Calculated properties

| formula | space group | case | functional | remark | result | measured |
|---|---|---|---|---|---|---|
| hcp cadmium | P63/mmc | pressure: 8 GPa | WC | - | basal-plane resistivity scaling figure of merit (ρ0λ) 13.26 10⁻¹⁶ Ω m²; (ρλ)_c 9.511 10⁻¹⁶ Ω m² | - |
| PbCdI4 | P3m1 | - | PBE0@PBE | - | calculated bandgap energy 3.3 eV | - |
| KBiHf2O6 | P4/mmm | - | PBE | - | average volume per atom 14 Å3/atom | - |
| PbZn3Se2Te2 | R3m | - | PBE | - | average volume per atom 32 Å3/atom | - |
| InGaP2 | P3m1 | -1% [1-100] uniaxial strain | GFN1-xTB (tight binding) | - | average volume per atom 24 Å3/atom | - |
| Ge3N2P2 | Pm | - | PBE | - | N(E) within ~0.4 eV of EF 0.124 states/eV per atom | - |
| MoS2 (molybdenum disulphide) | - | sheet, ε = +2% along the shortest lattice translation, zero transverse strain | REBO (force field) | without LO-TO splitting | top zone-centre optical mode 500 1/cm | - |
| PbTi2ZrO6 | R32 | - | SevenNet-0 (machine-learned potential) | - | average volume per atom 12 Å3/atom | - |
| Na2O | Pn-3m | - | r2SCAN | - | C11 28.22 GPa; C12 33.95 GPa; C44 15.62 GPa | - |
| Hf2Ge2PI | P4mm | in the unit cell of Hf2Si2PI | optB86b-vdW | doubtful | N(E) within ~0.2 eV of EF 0.173 states/eV per atom | - |
| YLuO3 | P3m1 | - | PBEsol | - | bulk modulus 159 GPa | - |
| SrPbAsI | R3m | - | r²SCANh | - | calculated minimum direct band gap 2.116 eV | - |
| CdGeI6 | - | sheet | WC | - | calculated bandgap energy 0.4 eV | - |
| B2Al3As3Sb2 | R3m | - | PBEsol | - | average volume per atom 21 Å3/atom | - |
| GeSi13 | R3m | - | PBE | - | calculated minimum direct band gap 1.423 eV | - |
| double perovskite Ba2FeWO6 | Fm-3m | - | PBEsol | - | N(E) within ~0.2 eV of EF 0.233 states/eV per atom; spin polarisation in the vicinity of the Fermi level -100 %; largest local magnetic moment (spin contribution) 3.652 μB | Ba2FeWO6 (I4/m): ordered moment 3.49 μB (for Fe, 10 K, neutron powder diffraction) |
| Ge2ScGaTe5 | P3m1 | - | rev-vdW-DF2 | - | E_f -0.4 eV/atom | - |
| Pb3ZrNb2O9 | P4mm | +0.8% [001] uniaxial strain | r2SCAN | - | calculated bandgap energy 0.0 eV | - |
| K2RuCl3Br3 | R3m | +3% biaxial (0001) strain at constant perpendicular cell length | revPBE | - | N(E) within ~0.2 eV of EF 0.686 states/eV per atom; spin polarisation in the vicinity of the Fermi level -100 %; largest local magnetic moment (spin contribution) 1.450 μB | - |
| PbHgSSe | P4/mmm | - | rev-vdW-DF2 | - | N(E) within ~0.2 eV of EF 0.304 states/eV per atom; ⟨vF⟩ 5.760 10⁵ m/s | - |
| Ga2SbAs | P3m1 | - | r²SCAN+rVV10 | - | average volume per atom 26 Å3/atom | - |
| Hg2BrI | I4mm | - | rev-vdW-DF2 | - | E_f -0.5 eV/atom | - |
| SnSi2Ge3 | Cm | Cm-ordered, unlike-pair fraction 44% | GFN1-xTB (tight binding) | - | G_Hill 31.65 GPa; isotropic Young's modulus in the Voigt–Reuss–Hill (VRH) scheme 82.52 GPa | - |
| LiTaO3 | Cmcm | -1% biaxial strain in the (100) plane | PBEsol | without LO-TO splitting | top zone-centre optical mode 884 1/cm | - |
| Mo5RuAl2 | P-4m2 | (110)-plane biaxial strain: +0.8% | PBEsol | - | strain energy Es 2.413 meV per atom; average in-plane stress (σxx + σyy)/2 (tensile > 0) 3.393 GPa | - |
| YSc2In2N5 | R-3m | (0001)-plane biaxial strain: -1.5% | PBE | - | strain perpendicular to the (0001) plane 0.797 % | - |
| GaN | P63/mmc | - | LAK | - | average volume per atom 10 Å3/atom | GaN (P63mc): volume 11.52 Å³/atom (diffraction) |
| HfZr2TiO8 | Cmmm | (001)-plane biaxial strain: -3% | PET-MAD-S 1.6 (machine-learned potential) | - | average volume per atom 12 Å3/atom | - |
| L12 Ni3Au | - | - | PBEsol | - | N(E) within ~0.2 eV of EF 1.685 states/eV per atom; spin polarisation in the vicinity of the Fermi level -79.42 %; largest local magnetic moment (spin contribution) 0.506 μB | - |
| Pt4GeSi3 | Pmn21 | (010)-plane biaxial strain: +1.2% | SevenNet-l3i5 (machine-learned potential) | - | average volume per atom 16 Å3/atom | - |
| InAl2GaO6 | R3 | +3% biaxial strain in the (0001) plane, other dimensions held | BLYP+D3(BJ) | - | CBM effective mass 0.28 m_e | - |
| In4AlAsSb4 | R-3m | - | r2SCAN | - | E_f 0.0 eV/atom | - |